Na6SiTe (space group Pmmm) | GGA-PBEsol | formation energy -0.18 eV per atom
LaAlSi (space group I41md), keeping the LaAlGe lattice | revTPSS (remark: doubtful) | density of states within about 0.2 eV of the Fermi level 0.175 states/eV per atom
SrPbRu2O6 (space group P4/mmm) | SevenNet-0 (machine-learned potential) (remark: without LO-TO splitting) | highest zone-center phonon 486 cm⁻¹
SnGeN2 (space group Ima2), (001) biaxial strain, ε = -0.5% | PBE0@PBE | computed smallest direct gap 2.822 eV
Ga5Al3P3As5 (space group P3m1) | PBE+D3(BJ) (remark: doubtful: it includes the strain energy of another functional's geometry) | formation energy -0.37 eV per atom
Sn3SSe5 (space group P3m1), (0001) biaxial strain, ε = +2% | SevenNet-0+D3(BJ) (machine-learned potential) | volume 24.7 Å³ per atom
Ti3In (space group P63/mmc), keeping the Ti3Al lattice | WC (remark: doubtful) | density of states within about 0.2 eV of the Fermi level 0.754 states/eV per atom
Pd3Co3Si2Ge (space group Pm), +6.75% [001]/[010] shear strain | revTPSS | magnetic moment 0.27 μB per atom
Hg5S2Se2Te (space group Imm2), +1.5% shear strain between [010] and [100] | Stillinger-Weber (force field) | energy relative to the unstrained cell 0.287 meV/atom | shear stress 0.219 GPa
Hf2Sn3O10 (space group R-3m) | GGA-PBE | density 8.637 g/cm³ | mean distance to the nearest neighbour 2.199 Å | lattice constant a 3.571 Å | lattice constant c 45.59 Å | mean distance from the Sn site to its 8 nearest neighbours 2.230 Å
Li4SnO4 (space group I4/m) | PET-OMAD-S (machine-learned potential) | volume 11.1 Å³ per atom
Li4Cl3Br (space group Cmmm), -3% [100] uniaxial strain, lateral dimensions fixed | PET-OMAD-S (machine-learned potential) (remark: without LO-TO splitting) | highest zone-center phonon 419 cm⁻¹
HfZr2TiO8 (space group Pm), (010) biaxial strain, ε = -1% | MACE-MPA-0 (machine-learned potential) | volume 11.6 Å³ per atom
YAl2 (space group Fd-3m) | r²SCAN (remark: without LO-TO splitting) | highest zone-center phonon 391 cm⁻¹
Pt3NiSi4 (space group Pm), +2% biaxial strain parallel to (001), zero out-of-plane strain | GGA-PBEsol | density of states within about 0.2 eV of the Fermi level 0.264 states/eV per atom | energy relative to the unstrained cell 14.34 meV/atom | mean in-plane stress, positive in tension 7.765 GPa
GaAlPSb (space group Pmm2) | r2SCAN+D3(BJ) | bulk modulus 72 GPa
Ga2TeSe (space group P63mc), +3% biaxial strain in the (0001) plane | PBE0@PBE (remark: doubtful: the step to a band edge, which was taken from another method's bands, may not hold here) | computed smallest direct gap 0.514 eV; vs experiment: GaTe0.5Se0.5 (alloy, monoclinic, C2/m): band gap = 1.8 eV (nanostructure, photoluminescence)
Ge2NCl, freestanding sheet | GGA-PBE | mean distance to the nearest neighbour 2.132 Å | height between the outermost atoms 6.476 Å | lattice constant a 3.356 Å | lattice constant b 5.184 Å | mean distance from the Cl site to its 2 nearest neighbours 2.498 Å
MgCdZn2O4 (space group P3m1) | PBE0@PBE | computed smallest direct gap 2.040 eV
Ta2Mo2O11 (space group R-3m) | SevenNet-l3i5+D3(BJ) (machine-learned potential) | volume 15.9 Å³ per atom
W3MoO12 (space group P4) | GGA-PBEsol (remark: doubtful) | electron effective mass 0.24 electron masses
Ag2PdGe (space group P3m1), under 5 GPa | r²SCAN (remark: doubtful: the k-mesh, or the interpolation on it, may be too coarse) | density of states within about 0.2 eV of the Fermi level 0.326 states/eV per atom | mean Fermi velocity 7.242 10⁵ m/s
RuRhCo8 (space group P3m1) | MACE-MPA-0 (machine-learned potential) | bulk modulus 209 GPa
ZrSi5N8 (space group I-4) | PET-OMAD-S (machine-learned potential) (remark: without LO-TO splitting) | highest zone-center phonon 952 cm⁻¹
SiGe (space group Pmma), +3% biaxial strain in the (010) plane | LDA (remark: without LO-TO splitting) | highest zone-center phonon 451 cm⁻¹; vs experiment: Si0.5Ge0.5 (diamond-type random alloy, Fd-3m): highest zone-centre phonon = 490 cm⁻¹ (film, 300 K, Raman scattering)
AgTlZn2H6 (space group P4/mmm), under 5 GPa | r²SCAN | density of states within about 0.2 eV of the Fermi level 0.074 states/eV per atom
VO2 (space group I4/mmm), (100) biaxial strain, ε = +0.5% | r²SCAN | density of states within about 0.4 eV of the Fermi level 0.317 states/eV per atom | spin polarisation near the Fermi level 97.75 % | largest spin moment on one atom 1.049 μB | energy relative to the unstrained cell 0.107 meV/atom | mean in-plane stress, positive in tension 0.131 GPa
SiS2 (space group P42/nmc) | GW (G₀W₀@PBEsol) | computed band gap 2.79 eV
Pb4GeSeTe4 (space group R3m) | GGA-PBEsol | volume 30.8 Å³ per atom
WSe3 (space group Pm-3m) | GGA-PBE | density of states within about 0.2 eV of the Fermi level 0.761 states/eV per atom
Al3P2As (space group I-4m2) | WC | transverse speed of sound in a polycrystal 3.919 km/s | elastic Debye temperature 468.9 K
La3Al (space group Pm-3m) | GGA-PBE | volume 31.0 Å³ per atom